Simulation summary

formula; space group; system; functional; remark; result; measured
ordered CdS0.25Se0.25Te0.5; R3m, rhombohedral; point defect Ag_Cd (next to 3 Se and 1 Te), 1 out of 16; DFT-PBEsol; -; substitution energy 1.34 eV; -
BiSbSe2Te; R3m, rhombohedral; -; rVV10; -; "elastic constant C13 25.88 GPa; elastic constant C33 46.70 GPa; elastic constant C44 27.07 GPa; Poisson's ratio (Hill average) 0.263"; -
In2AsSb; Pmn21; (100) surface, 9.1 Å film; PBE+D4; -; electron affinity 3.91 eV; -
HfO2; P-3m1, trigonal; -; SevenNet-l3i5+D3(BJ) (machine-learned potential); -; volume 13.8 Å³/atom; HfO2 (P21/c): volume 11.53 Å³/atom (diffraction)
Fe2PtNi(1 1 0) surface; Pmmm, orthorhombic; slab thickness = 6.3 Å; PET-OMat-S (machine-learned potential); -; surface energy 1.90 J/m2; -
Ru2Al3; -; film, in (001) orientation,, approximately 7 Å thick, with Co on the outermost Al sites; PW91; -; net magnetic moment 1.08 μB/atom; -
akimotoite (MgSiO3); -; point defect V_O (q = 0), simulation box of 40 atoms; DFT (LDA); -; "mean outward shift of the defect site's first shell of neighbours -0.057 Å; largest shift of a host atom 0.166 Å"; -
PbSnS2(10-10) surface; R-3m, rhombohedral; slab thickness = 6.0 Å; DFT-PBE; -; calculated smallest direct gap 0.551 eV; -
ordered Mg0.5Zn0.5Al2O4; F-43m, cubic; point defect H_i (q = 0), 28-atom supercell, referenced to the pure elements; WC; doubtful: it includes the strain energy of another functional's geometry; formation energy 2.77 eV; -
CaCd2P2(11-20) surface; P-3m1, trigonal; slab thickness = 8.6 Å; PET-OMAD-S+D3(BJ) (machine-learned potential); -; surface energy 1.21 J/m2; -
CsRb2TaO8; I-42m, tetragonal; -; DFT (LDA); -; "elastic constant C44 7.91 GPa; highest zone-centre vibration of the computed cell 913.0 cm⁻¹; energy of mixing from Rb3TaO8 and Cs3TaO8 in the I-42m structure 3.679 meV/atom; Poisson's ratio (Hill average) 0.330; longitudinal speed of sound in a polycrystal 3.481 km/s; transverse speed of sound in a polycrystal 1.752 km/s"; -
TaW3Se8; P-6m2, hexagonal; -; rev-vdW-DF2; -; density of states within about 0.4 eV of the Fermi level 0.203 states/eV per atom; -
TaWMo4P6; Pmm2, orthorhombic; point defect H_i (q = 0), simulation box of 24 atoms; DFT-PBEsol; -; density of states within about 0.4 eV of the Fermi level 0.395 states/eV per atom; -
Fe2Co3Ni3; Pmmm; Pt substituting for Co (next to 2 Co, 4 Fe and 6 Ni), 16.7% Pt; DFT-PBE; -; "spin polarisation near the Fermi level -44.58 %; net spin moment of the cell 22.75 μB; largest spin moment on one atom 2.752 μB"; -
WMo5(1 0 0) surface; P2/m, monoclinic; slab thickness = 10.9 Å; DFT-PBE; -; density of states within about 0.2 eV of the Fermi level 0.591 states/eV per atom; -
Pt4Pd(1 0 0) surface; C2/m, monoclinic; slab thickness = 4.0 Å; PW91; doubtful: it includes the strain energy of another functional's geometry; surface energy 1.98 J/m2; -
GeBi2Te4; R-3m, rhombohedral; freestanding sheet, 2 monolayers; vdW-DF-cx; -; electron affinity 4.18 eV; -
PdNiGeSi; P21/m; neutral Ni vacancy, 32-atom cell; DFT-PBEsol; -; "mean outward shift of the defect site's first shell of neighbours -0.103 Å; largest shift of a host atom 0.233 Å"; -
ordered Ga1.5Al0.5O3; R3, rhombohedral; -; mBJ; -; "calculated widest gap near the Fermi level 5.481 eV; calculated gap between filled and empty levels 5.481 eV"; Ga1.5Al0.5O3 (alloy, monoclinic beta, C2/m): band gap 5.15 eV (film, XPS energy loss onset)
Sc3AlInN5; Cm; -; DFT-r2SCAN; -; "hole mass (harmonic mean over directions) 0.639 m_e; energy of mixing from Sc3In2N5 and Sc3Al2N5 in the C2/m structure 27.99 meV/atom"; -
TaWS4; P-3m1, trigonal; point defect S_W (q = 0), simulation box of 36 atoms; PBE+D3(BJ); -; "mean outward shift of the defect site's first shell of neighbours 0.085 Å; largest shift of a host atom 0.153 Å"; -
CoNiGeSi(0 1 0) surface; Pmn21, orthorhombic; slab thickness = 15.8 Å; SevenNet-0 (machine-learned potential); -; surface energy 1.61 J/m2; -
ordered Sn0.25Ge0.75S0.5Se0.5; Pm, monoclinic; point defect V_Sn (q = 0), simulation box of 32 atoms; rVV10; -; "mean outward shift of the defect site's first shell of neighbours 0.151 Å; largest shift of a host atom 0.389 Å"; -
IrPtO4; P-421m, tetragonal; -; DFT-PBEsol; doubtful: it includes the strain energy of another functional's geometry; formation energy -0.71 eV/atom; -